Simulation summary

Experimentally, Co (Fm-3m) has a C11 of 225 GPa (298 K), a C12 of 160 GPa (298 K), a C44 of 92 GPa (298 K) and a Poisson's ratio of 0.337 (β (fcc), 298 K). Experimentally, Co (P63/mmc) has a longitudinal speed of sound of 5.88 km/s (293 K) and a transverse speed of sound of 3.1 km/s (293 K).
Q: What does GGA-PBE give for cubic Co [#225]?
A: The single-crystal elastic constant C11 is 301.0 GPa, the single-crystal elastic constant C12 is 176.3 GPa, the single-crystal elastic constant C44 is 148.7 GPa, the Poisson's ratio (Voigt–Reuss–Hill average) is 0.292, the polycrystalline longitudinal elastic wave velocity v_l is 6.335 km/s and the S-wave velocity of the polycrystalline material is 3.430 km/s.

Task: estimate the GGA-PBE result for cubic Ni [#229] (remark: doubtful: the cell is unstable against strain in DFT).
Answer: single-crystal elastic constant C11 137.9 GPa, single-crystal elastic constant C12 218.3 GPa and single-crystal elastic constant C44 153.9 GPa

Task: estimate the SevenNet-l3i5 (machine-learned potential) result for trigonal InBN2 [#156] (remark: doubtful: the cell is unstable against strain in DFT).
Answer: single-crystal elastic constant C11 87.62 GPa, single-crystal elastic constant C12 326.0 GPa, single-crystal elastic constant C13 123.8 GPa, single-crystal elastic constant C33 491.1 GPa and single-crystal elastic constant C44 50.56 GPa

Q: What does MACE-MPA-0 (machine-learned potential) give for hexagonal MnBeN2 [#194]?
A: The single-crystal elastic constant C11 is 36.46 GPa, the single-crystal elastic constant C12 is 440.8 GPa, the single-crystal elastic constant C13 is 104.5 GPa, the single-crystal elastic constant C33 is 418.1 GPa and the single-crystal elastic constant C44 is 12.85 GPa.